{"formula": "Ti2MoC2Si", "sg": "P63mc", "xc": "PW91", "remark": "doubtful: it includes the strain energy of another functional's geometry", "energy of formation [eV per atom]": -0.73}
{"formula": "TaNbMo2P4", "sg": "Amm2", "case": "-1.5% biaxial strain in the (001) plane", "xc": "r2SCAN", "volume [Å³ per atom]": 14.9}
{"formula": "ordered W₀.₅Mo₀.₅S₂", "case": "two-dimensional structure", "xc": "rev-vdW-DF2", "ionization potential [eV]": 6.01}
{"formula": "HfSnSe4", "sg": "C2/m", "xc": "PET-OMat-S+D3(BJ) (machine-learned potential)", "volume [Å³ per atom]": 25.2}
{"formula": "Sr₂NiWS₆", "sg": "Fm3̄m, #225", "xc": "PBE", "density of states within about 0.2 eV of the Fermi level [states/eV per atom]": 0.442}
{"formula": "Hf3TiO8", "sg": "I-42m", "xc": "PBE", "volume [Å³ per atom]": 10.9}
{"formula": "indium monoarsenide", "sg": "P6₃mc, #186", "case": "lattice parameters set to InSb values", "xc": "PBE", "remark": "without LO-TO splitting", "top optical phonon [cm⁻¹]": 151, "measured": "unstrained InAs (zincblende, F-43m): highest zone-centre phonon = 217.4 cm⁻¹ (300 K, polarized micro-Raman)"}
{"formula": "InGaB₂N₄", "sg": "I4̄, #82", "case": "P = 10 GPa", "xc": "PBEsol", "volume [Å³ per atom]": 8.6}